{"formula": "hexagonal ZrNiAl", "sg": "P-62m", "xc": "GGA-PBE", "atomic volume [A^3/atom]": 16}
{"formula": "Cu2SSe", "sg": "P3m1", "case": "neutral Se vacancy (site 1 of 3), 36-atom cell", "xc": "GGA-PBE", "average nearest-neighbor outward relaxation at the defect site [Å]": 0.108, "maximum host-atom displacement [Å]": 0.193}
{"formula": "SiH", "sg": "P-3m1", "case": "sheet, 1 layer", "xc": "r²SCAN", "remark": "doubtful: it includes the strain energy of another functional's geometry", "formation energy per atom [eV atom⁻¹]": 0.0}
{"formula": "tetragonal Fe2B", "sg": "I4/mcm", "case": "C dopant on a B site, with 25% carbon", "xc": "GGA-PBEsol", "cell length a [Å]": 4.948, "cell parameter along the c axis [Å]": 4.195, "⟨dNN⟩ (dopant site, 10-fold coordination) [Å]": 2.103, "volume change per atom [%]": -0.515}
{"formula": "orthorhombic Bi2Se3", "sg": "Pnma", "case": "(010)-oriented surface, thickness t = 6.2 Å", "xc": "GGA-PBEsol", "theoretical E_gap [eV]": 1.1, "experimental value": "bulk Bi2Se3 (tetradymite, R-3m): band gap 0.27 eV (298 K)"}
{"formula": "tetragonal TiWCo6", "sg": "P4/mmm", "case": "Hf dopant on a Ti site, 1 out of 4", "xc": "GGA-PBE", "cell length a [Å]": 5.080, "cell parameter along the c axis [Å]": 3.601, "⟨dNN⟩ (dopant site, 12-fold coordination) [Å]": 2.595, "volume change per atom [%]": 1.276}
{"formula": "Cd2ZnSeSTe", "sg": "Pmm2", "case": "neutral Zn vacancy (next to 2 S and 2 Te), 24-atom cell, from the pure elements", "xc": "GGA-PBE", "ΔEf [eV]": 2.7}
{"formula": "CuInTe2", "sg": "I-42d", "case": "(110) surface, 6.7 Å film", "xc": "GGA-PBE", "theoretical E_gap [eV]": 0.5, "experimental value": "bulk CuInTe2 (I-42d): band gap 1.06 eV"}
{"formula": "alpha-Ti", "case": "(0001)-oriented surface, thickness t = 13.8 Å", "xc": "GGA-PBEsol", "surface energy per unit area [J/m2]": 2.2, "experimental value": "Ti (P63/mmc): mean surface energy 1.7 J/m²"}
{"formula": "VMoW2O10", "sg": "Cm", "xc": "GGA-PBEsol", "average distance d_avg from Mo to the 6 nearest atoms [Å]": 1.961, "average distance d_avg from V to the 6 nearest atoms [Å]": 1.942}
{"formula": "tetragonal NaCuSe", "sg": "P4/nmm", "case": "neutral Cu vacancy, 24-atom supercell", "xc": "r²SCAN", "average nearest-neighbor outward relaxation at the defect site [Å]": -0.011, "maximum host-atom displacement [Å]": 0.155}
{"formula": "CsCl-type MnHg", "sg": "Pm-3m", "xc": "r²SCAN", "N(E) within ~0.4 eV of EF [states/eV per atom]": 0.460, "maximum spin magnetic moment on a single atom [μ_B]": 4.220, "experimental value": "ordered moment 3.9 μB (for Mn, neutron diffraction)"}
{"formula": "orthorhombic PtPdSi2", "sg": "Pmn21", "xc": "GGA-PBE", "N(E) within ~0.2 eV of EF [states/eV per atom]": 0.228}
{"formula": "RhPd", "case": "(110) slab, thickness ≈ 8 Å, indexed as {100} in the underlying cubic cell, Pt substituted for the outermost Pd", "xc": "GGA-PBEsol", "WF [eV]": 5.5}
{"formula": "SnS2", "case": "neutral S vacancy in a sheet, 36-atom supercell", "xc": "GGA-PBEsol", "VBM depth below vacuum [eV]": 5.8}
{"formula": "B20 RuSi", "case": "neutral Ru vacancy, 32-atom supercell", "xc": "LDA", "theoretical energy separation between the highest filled and lowest empty states [eV]": 0.000}
{"formula": "rhombohedral In2Al3Sb5", "sg": "R3m", "xc": "HSE06+D3(BJ)-ATM", "theoretical E_gap [eV]": 1.0}
{"formula": "orthorhombic Cd2Zn3Se4Te", "sg": "Imm2", "xc": "GGA-PBE", "lowest zone-centre optic mode frequency (negative when imaginary) [cm-1]": 31.75}
{"formula": "orthorhombic Cd2ZnSeTe2", "sg": "Imm2", "case": "(010)-oriented surface, thickness t = 6.5 Å", "xc": "LDA", "surface energy per unit area [J/m2]": 0.4}
{"formula": "wurtzite SiC", "case": "(10-10)-oriented surface, H-capped slab of thickness 8.0 Å", "xc": "HSE06@PBE", "theoretical minimum vertical band gap [eV]": 4.246, "experimental value": "bulk SiC (3C, F-43m): smallest direct gap 6.0 eV (298 K)"}
{"formula": "tetragonal WGeSi", "sg": "I4mm", "case": "(110)-oriented surface, thickness t = 9.2 Å", "xc": "GGA-PBE", "N(E) within ~0.2 eV of EF [states/eV per atom]": 0.588}
{"formula": "trigonal InAl2N2P", "sg": "P3m1", "xc": "PET-MAD-S 1.6 (machine-learned potential)", "atomic volume [A^3/atom]": 15}
{"formula": "hexagonal diamond Si", "sg": "P63/mmc", "case": "(11-20) surface, 9.5 Å film, hydrogen-capped", "xc": "LDA", "VBM depth below vacuum [eV]": 4.9}
{"formula": "2H-WSe2", "case": "neutral W vacancy, Se-rich chemical potentials, 24 atoms per supercell, biaxial ε∥ = +0.8% in (0001)", "xc": "PBE+D3(BJ)", "ΔEf [eV]": 3.2}